compound & symmetry & case & theory & result & measured \\
\hline
TbPtIn & #189 & - & DFT (PBE) & volume 22.2 Å³ per atom & - \\
CaPt(CN)2 & Cmcm & - & r2SCAN meta-GGA & volume 17.1 Å³ per atom & - \\
CrVOF3 & P1 & - & r²SCAN+U & magnetic moment 1.00 μB per atom & - \\
AgCu3V4O12 & Im-3 & - & r2SCAN meta-GGA & volume 9.5 Å³ per atom & volume = 9.64 Å³/atom (300 K, diffraction) \\
Tl$_{2}$MnGeTe$_{4}$ & #121 & - & r2SCAN meta-GGA & magnetic moment 0.00 μB per atom & - \\
Na₂BaHfSi₂O₈ & #147 & - & DD-RSH-CAM with spin-orbit coupling & calculated band gap 7.98 eV & - \\
HgHfO$_{3}$ & #167 & compare: mixture & DFT (PBE) & volume in PBE 13.42 Å³ per atom; formation energy in PBE -2.115 eV per atom & - \\
TlAlF$_{4}$ & #123 & - & r2SCAN meta-GGA & formation energy -3.27 eV per atom & - \\